We ran HSE06@PBE on HfZrO4 (space group Pc, monoclinic) (ε_biax = -0.8% in the (001) plane) and found that its calculated smallest direct gap is 6.225 eV. When Si7Ge3Sn4 (space group Imm2, orthorhombic) (+1% axial strain in the [010] direction) is calculated with r2SCAN meta-GGA, the density of states within about 0.4 eV of the Fermi level is 0.064 states/eV per atom, the energy relative to the unstrained cell is 0.893 meV/atom and the uniaxial stress, positive in tension is 1.179 GPa. When Pb2SnTiO6 (space group I4mm) is calculated with HSE03, the calculated band gap is 3.38 eV. When Al2AsSb (space group R3m, rhombohedral) is calculated with revPBE+D3(BJ), the mean electron mass is 0.12 m_e. We ran SCAN on HgZnS2 (space group Cm, monoclinic) (+1.5% axial strain in the [010] direction) and found that its hole mass (harmonic mean over directions) is 0.297 m_e. We ran MACE-MPA-0 (machine-learned potential) on SrCaTi2O6 (space group I-42m, tetragonal) (ε_biax = +1.6% in the (001) plane) and found that its volume is 12.1 Å³/atom. When Fe2GaN3 (space group Imm2, orthorhombic) is calculated with GGA-PBEsol, the volume is 10.0 Å³/atom. When InGaAlSb3 (space group P3m1, trigonal) (ε_biax = +1% in the (0001) plane) is calculated with AM05, the volume is 31.4 Å³/atom. When InAl (space group Pm-3m, cubic) is calculated with GGA-PBE (remark: doubtful), the mean Fermi velocity is 14.13 10⁵ m/s. We ran TPSS on NaAs (space group P212121, orthorhombic) (under 4 GPa) (remark: doubtful: the cell may not be fully relaxed) and found that its calculated smallest direct gap is 0.822 eV. We ran GGA-PBEsol on BaSrHf2O6 (space group P4/mmm, tetragonal) (+2% biaxial strain in (100), no Poisson relaxation) and found that its mean electron mass is 0.48 m_e. We ran GGA-PBEsol on Re2SeMoO12 (space group P4mm) (on the lattice of Re2WMoO12) and found that its calculated band gap is 0.00 eV. We ran GGA-PBEsol on IrMn (space group P4/mmm, tetragonal) (+3% [110] uniaxial strain, lateral dimensions fixed) and found that its density of states within about 0.2 eV of the Fermi level is 0.977 states/eV per atom, its mean Fermi velocity is 4.874 10⁵ m/s and its spin polarisation near the Fermi level is 16.49 %. When PbGeI4 (space group C2/m) is calculated with GGA-PBE, the lowest optical phonon at the zone centre (negative if imaginary) is -82.86 cm⁻¹. When PtNi4Si10 (space group Immm, orthorhombic) is calculated with r2SCAN meta-GGA, the density of states within about 0.4 eV of the Fermi level is 0.242 states/eV per atom. When In2B2SbP3 (space group Fmm2, orthorhombic) is calculated with PET-OMat-S (machine-learned potential), the bulk modulus is 72 GPa. When Nb3W3Zn4 (space group Amm2, orthorhombic) (ε_biax = -1.2% in the (010) plane) is calculated with GGA-PBE, the longest distance from Nb to its first shell of neighbours is 3.002 Å and the strain normal to the (010) plane is 0.955 %. When TaNb3Se6 (space group Pm) (-1% biaxial strain in the (001) plane) is calculated with GGA-PBEsol, the volume is 19.2 Å³/atom. We ran PET-MAD-S 1.6 (machine-learned potential) on CaTi2O5 (space group Pmmn) (at 10 GPa) (remark: doubtful: it relaxed to a cell whose proportions differ from the given one's by over 8%) and found that its volume is 10.9 Å³/atom. When ilmenite-type MnGeO3 (space group R-3) is calculated with GGA-PBEsol, the lattice constant a is 5.021 Å, the lattice constant c is 14.38 Å, the density is 5.573 g/cm³, the mean distance to the nearest neighbour is 1.928 Å, the shortest distance from O to its first shell of neighbours is 1.891 Å and the longest distance from O to its first shell of neighbours is 2.074 Å. In the lab, it shows a = 5.013 Å (ilmenite, high-pressure phase). In the lab, MnGeO3 (orthopyroxene, Pbca) shows a density of 4.777 g/cm³ (calculated from lattice constants, X-ray diffraction). We ran GGA-PBEsol on cubic perovskite SrSnO3 and found that its calculated band gap is 1.35 eV. In experiments on SrSnO3 (Pnma), the optical gap is 4.1 eV (roughly, an indirect gap, at an unstated temperature). When NbTiSe3Te (space group P3m1, trigonal) (ε_biax = +1.5% in the (0001) plane) is calculated with r²SCAN+rVV10, the volume is 23.8 Å³/atom. We ran GGA-PBEsol on ZrTa2TiSi4 (space group Pmmm, orthorhombic) (under 4.5 GPa) and found that its longest distance from Ta to its first shell of neighbours is 2.992 Å and its change in volume is -2.723 %. We ran HSEsol on a 2D slab of Ga4Se3S (both in-plane lattice constants changed by +1%) and found that its electron affinity is 3.62 eV. When TaMoCN (space group P3m1, trigonal) is calculated with optB86b-vdW (remark: doubtful: it includes the strain energy of another functional's geometry), the energy of formation is -0.56 eV/atom. We ran rVV10 on TeMoO6 (space group P21/m, monoclinic) and found that its volume is 12.8 Å³/atom. When SrCaZr2O6 (space group P4/mmm) is calculated with GGA-PBEsol, the volume is 13.9 Å³/atom. When SnGe3Si2N8 (space group Pm) (+3% biaxial strain in the (001) plane) is calculated with GGA-PBEsol, the lattice constant a is 8.210 Å, the lattice constant b is 3.164 Å, the lattice constant c is 7.998 Å, the density is 4.699 g/cm³, the mean distance to the nearest neighbour is 1.812 Å and the shortest distance from N to its first shell of neighbours is 1.706 Å. When NdO2 (space group Fm-3m) (at 4 GPa) is calculated with rSCAN, the volume is 12.9 Å³/atom. When Mg2ZnPb2 (space group P2/c) is calculated with GGA-PBEsol, the density of states within about 0.2 eV of the Fermi level is 0.423 states/eV per atom. When hexagonal BN (-1.6% axial strain in the [11-20] direction) is calculated with rev-vdW-DF2 (remark: doubtful: the cell may not be fully relaxed), the lowest optical phonon at the zone centre (negative if imaginary) is 31.40 cm⁻¹. We ran PW91 on W3MoO12 (space group I4mm) (-1% biaxial strain in the (001) plane) (remark: doubtful: the gap is so narrow that the bands may be inverted) and found that its mean electron mass is 0.23 m_e.